First-principles data

Q: What does HSE06@PBE give for 3C-SiC [F-43m, no. 216] (+1.6% uniaxial strain along [110])?
A: The calculated min. direct gap is 5.620 eV.
In the lab, unstrained SiC (cubic, F-43m) shows a smallest direct gap of 6.0 eV (300 K).

Task: estimate the LDA (VWN) result for B1 BaSe (at 2 GPa).
Answer: calculated min. direct gap 1.891 eV
In experiments on BaSe (NaCl structure, Fm-3m) at ambient pressure, the smallest direct gap is 3.66 eV (2 K, at X).

Q: What does BLYP give for delafossite InCuO2 [R-3m, no. 166] (remark: doubtful: the gap is so narrow that the bands may be crossed or inverted)?
A: The calculated min. direct gap is 0.365 eV.

Q: What does GW (G0W0@PBE) give for ordered In0.25Ga0.5Al0.25As [P-4m2, no. 115] (on the lattice of InGa2AlP4)?
A: The calculated min. direct gap is 1.518 eV.

Task: estimate the DFT-PBEsol result for NaNGeO [R3m, no. 160].
Answer: calculated min. direct gap 0.562 eV

Task: estimate the HSE06@PBE result for BAlPSb [P3m1, no. 156].
Answer: calculated min. direct gap 1.852 eV

Q: What does DFT-PBE give for ZnBa2N2 [I4/mmm, no. 139]?
A: The calculated min. direct gap is 0.478 eV.

Q: What does PBEsol0 give for TiSiC2 [P3m1, no. 156] (+2% uniaxial strain along [1-100])?
A: The calculated min. direct gap is 2.309 eV.

Task: estimate the PBE0 result for CuLi2Sb [F-43m, no. 216] (+2% uniaxial strain along [111], other dimensions held).
Answer: calculated min. direct gap 2.067 eV

Q: What does GW (G0W0@PBEsol) give for cubic antiperovskite K3OI (at 6 GPa)?
A: The calculated min. direct gap is 3.067 eV.

Task: estimate the optB88-vdW result for InBPSb [R3m, no. 160] (+1.5% biaxial strain in the (0001) plane).
Answer: calculated min. direct gap 0.393 eV

Q: What does PBE+D3(BJ) give for rutile GeO2 [P42/mnm, no. 136]?
A: The calculated min. direct gap is 1.384 eV.
Experiment gives GeO2 (P42/mnm) a band gap of 4.68 eV (rutile, 10 K, optical absorption).

Q: What does DFT-HSE06 give for rock-salt CaTe [Fm-3m] (at 4 GPa)?
A: The calculated min. direct gap is 3.374 eV.

Task: estimate the DFT-HSE06 result for rock-salt ZnO [Fm-3m].
Answer: calculated min. direct gap 3.762 eV
Experimentally, ZnO (P63mc) has a band gap of 3.37 eV (300 K).

Q: What does PBE0@PBE give for ZrSiC2 [R3m, no. 160] (at 20 GPa)?
A: The calculated min. direct gap is 2.386 eV.

Task: estimate the HSE03 result for half-Heusler MgLiAs (at 20 GPa).
Answer: calculated min. direct gap 3.885 eV